Computed values

formula	symmetry	case	functional	remark	net moment [μB per atom]	experiment
trigonal VAsCl	P3m1, #156	-	DFT-r2SCAN	-	0.3	-
Ti4Cr4CN7	Amm2	-	DFT-PBEsol	doubtful	0.6	-
hexagonal Cu₃Co₅	P6̄m2, #187	-	DFT-PBE	-	1.0	-
RhCo	R-3m	-	rSCAN	-	1.4	-
Mn2FeNi9	Cmmm	+1% biaxial strain in the (001) plane	DFT-PBEsol	-	1.2	-
tetragonal NiPt₂Co₂Fe₅	P4/mmm, #123	+1% uniaxial strain along [110]	DFT-PBEsol	-	1.8	-
orthorhombic Al₄V₂O₉	Pbam, #55	-	PBE+U	-	0.0	-
trigonal Zr₂VY	P3m1, #156	-	DFT (LDA)	-	0.3	-
cubic CrTl₃O₃	I4̄3m, #217	-	PBE+U	-	0.0	-
orthorhombic AlRuAuCo	Pmmm, #47	at 9 GPa	DFT-PBEsol	-	0.5	-
rhombohedral V₄B₆O₁₅	R3, #146	-	PBE+U	-	0.2	-
orthorhombic Pb₂SbVO₆	Pmm2, #25	+1% uniaxial strain along [010], other dimensions held	DFT-PBEsol	-	0.1	-
olivine FeLiPO₄	-	-1% biaxial strain in the (001) plane	DFT-PBEsol	not the ground state	0.6	unstrained FeLiPO4 (orthorhombic olivine, Pnma): saturation moment per atom = 0.6286 μB (single crystal, in a saturating field, 5 K, pulsed-field magnetization)
hexagonal close-packed Tm	-	-	DFT (LDA)	-	1.1	saturation moment per atom = 7.14 μB
orthorhombic Cr₄CaBaO₈	Cmc2₁, #36	-	DFT-r2SCAN	-	0.0	-
RuIr2Co	C2/m	+1.6% biaxial strain in the (001) plane, other dimensions held	BLYP	-	0.3	-
Fe4Co3Pd	P4/mmm	-	DFT-PBEsol	-	2.1	-
rhombohedral NbCrN₂	R3̄m, #166	at 10 GPa	DFT-PBE	-	0.4	-
hexagonal TiY₃O₆	P6̄2m, #189	+1% biaxial strain in the (0001) plane	r²SCAN+rVV10	-	0.1	-
orthorhombic Ni₁₁MoZr	Imm2, #44	-	DFT-PBE	-	0.0	-
cubic CrNdO₃	Pm3̄m, #221	-	WC	not the ground state	1.2	-
trigonal TaHfVSe₆	P3m1, #156	+3% biaxial strain in the (0001) plane	DFT (LDA)	-	0.1	-
tetragonal RuHfSn₂O₆	P4/mmm, #123	at 8 GPa	DFT-PBEsol	-	0.1	-
cubic CaVO3	Pm-3m	at 6 GPa	PBE+U	doubtful	0.2	-